Simulation summary

Q: What does LDA give for a (100) film of Al2Cu (about 13 Å thick, with Ru for the outermost Cu)?
A: The maximum local spin moment is 0.000 μB.

Q: What does PBE give for the (111) facet of fluorite CaF₂ (6.4 Å slab)?
A: The calculated E_g^dir is 6.710 eV.
In the lab, bulk CaF2 (Fm-3m) shows a smallest direct gap of 12.1 eV (far-UV reflectance).

Task: estimate the r2SCAN+rVV10 result for Br replacing S in hexagonal WMoS₂Te₂ in P6̄m2, No. 187 (-1.6% biaxial strain in the (0001) plane (indexed on the ordered cell), 1 in 8).
Answer: calculated energy gap between occupied and unoccupied states 0.000 eV

Q: What does r2SCAN give for the (100) facet of monoclinic NbMo₅ in P2/m, No. 10 (5.5 Å slab)?
A: The surface energy σ is 3.32 J/m^2.

Task: estimate the CHGNet 0.3.0 (machine-learned potential) result for the (10-10) surface of hexagonal FeGe in P6/mmm (14.3 Å film).
Answer: surface energy σ 1.01 J/m^2

Q: What does HSE06 give for a slab cut parallel to the (112̄0) plane of Ga₂PSb (parent-cubic {110} orientation, thickness of about 8 Å, with replacement of the outermost antimony by arsenic)?
A: The ionization potential is 5.40 eV.

Q: What does SevenNet-0 (machine-learned potential) give for monoclinic FeCo₄ in C2/m, No. 12?
A: The frequency of the lowest Γ-point optical mode (negative values denote imaginary frequencies) is 133.0 1/cm.

Q: What does r2SCAN+D3(BJ) give for Sr in Fm-3m?
A: The mean atomic volume is 55.4 Å³ per atom.
As measured, it has a volume of 56.32 Å³/atom (diffraction).

Q: What does HSE06 give for monoclinic In₂Ga₂PAs₂Sb in Pm, No. 6 (remark: doubtful: it includes the strain energy of another functional's geometry)?
A: The alloy formation enthalpy from the Pm parent compounds Ga₄PAs₂Sb and In₄PAs₂Sb is 20.19 meV per atom.

Q: What does mBJ give for BaSrZr2O6 in I-42m (remark: doubtful)?
A: The m_h* (harmonic average over directions) is 2.721 m_0.

Q: What does LDA give for the (001) facet of cubic Mo₄GaS₈ in F4̄3m, No. 216 (4.8 Å slab)?
A: The density of states within about 0.2 eV of the Fermi energy is 0.391 states/eV per atom and the maximum local spin moment is 0.000 μB.

Q: What does r2SCAN give for a slab cut parallel to the (110) plane of Ba₂YNbO₆ (≈9 Å thick, O → Te substitution at the outermost O sites)?
A: The electron work function is 4.18 eV.

Q: What does PBEsol give for a neutral Li interstitial in Si in P-1 (32-atom cell)?
A: The calculated energy gap between occupied and unoccupied states is 0.000 eV.

Task: estimate the PBE result for zinc-blende SiGe in F-43m.
Answer: Hill-averaged shear modulus G_H 55.29 GPa, aggregate Young's modulus Y (VRH) 133.0 GPa, elastic tensor component C11 130.3 GPa, elastic tensor component C12 46.73 GPa, elastic tensor component C44 66.70 GPa and Poisson's ratio (Hill) 0.203

Task: estimate the PET-MAD-S 1.6 (machine-learned potential) result for the (001) facet of rocksalt HfN (20.4 Å slab).
Answer: surface energy σ 1.43 J/m^2

Task: estimate the r2SCAN result for the (100) facet of orthorhombic IrPtGe₂ in Pmn2₁, No. 31 (5.5 Å slab).
Answer: average nearest-neighbour interatomic distance 2.443 Å, separation of the film's two opposite outermost atomic planes 3.672 Å and shortest nearest-neighbor distance 2.419 Å

Q: What does LDA give for a neutral C interstitial in rhombohedral ZrNbC₂ in R3̄m, No. 166 (28 atoms/cell)?
A: The density of states within about 0.4 eV of the Fermi energy is 0.271 states/eV per atom.

Q: What does r2SCAN give for the (0001) facet of trigonal Au₂Ag in P3̄m1, No. 164 (21.1 Å slab)?
A: The calculated E_g is 0.00 eV.

Task: estimate the PBEsol result for the (110) facet of zincblende GaN in F4̄3m, No. 216 (7.9 Å slab).
Answer: surface energy σ 1.95 J/m^2

Q: What does PBEsol give for YSc2AlN4 in P1?
A: The mean atomic volume is 11.5 Å³ per atom.

Q: What does optB86b-vdW+U give for the (100) facet of orthorhombic WTiO₄ in Pmma, No. 51 (7.9 Å slab) (remark: doubtful: it includes the strain energy of another functional's geometry)?
A: The surface energy σ is 1.32 J/m^2.

Q: What does HSE06@PBE give for Ag4Al3InTe8 in C2?
A: The calculated E_g is 1.64 eV.

Task: estimate the SevenNet-0 (machine-learned potential) result for the (101̄0) facet of alpha-AgGaO₂ (5.2 Å slab).
Answer: surface energy σ 0.93 J/m^2

Q: What does vdW-DF-cx give for a slab cut parallel to the (100) plane of VReSi₄ (film thickness ca. 8 Å, Miller indices {001} referred to the underlying tetragonal lattice)?
A: The electron work function is 4.46 eV.

Q: What does PBE give for orthorhombic TiCr₂Si₆ in C222, No. 21?
A: The lattice parameter a is 4.586 Å, the b-axis lattice constant is 7.857 Å, the unit cell dimension c is 6.353 Å, the mass density is 4.648 g cm⁻³, the average nearest-neighbour interatomic distance is 2.476 Å and the shortest nearest-neighbor distance is 2.463 Å.

Q: What does PBEsol give for Y3SeS2 in Immm?
A: The density of states within about 0.4 eV of the Fermi energy is 0.438 states/eV per atom, the Drude plasma energy ħω_p averaged over directions is 5.840 eV, the direction-averaged resistivity scaling figure of merit (ρ_0λ) is 12.04 10⁻¹⁶ Ω m² and the alloy formation enthalpy from the Fm3̄m parent compounds YS and YSe is 8.866 meV per atom.

Q: What does PBEsol give for tetragonal NbV₂B₃ in I4/mmm, No. 139 (remark: doubtful: it includes the strain energy of another functional's geometry)?
A: The formation enthalpy is -0.43 eV per atom.

Q: What does r2SCAN give for a neutral Sn vacancy defect in trigonal SnGe₁₃Si₂ in P3m1, No. 156 (64 atoms/cell) (remark: doubtful: the moment doesn't fit the electron count, so bands are partly filled on this k-mesh)?
A: The net magnetic moment of the simulation cell (spin only) is 1.556 μB and the maximum local spin moment is 0.166 μB.

Q: What does r2SCAN give for a neutral Se vacancy defect in a sheet of GaSe (36 atoms/cell)?
A: The ionization potential is 5.65 eV.

Task: estimate the HSEsol result for a 2D slab of orthorhombic GeAsSe in Pnna, No. 52 (2 ML).
Answer: calculated E_g 2.46 eV

Task: estimate the r2SCAN result for a neutral F interstitial in LiLa4CuO8 in Cmmm (28-atom cell).
Answer: net magnetic moment of the simulation cell (spin only) 1 μB and maximum local spin moment 0.164 μB

Task: estimate the PBE result for trigonal HfWN₂ in P3, No. 143.
Answer: lattice parameter a 5.253 Å and unit cell dimension c 5.856 Å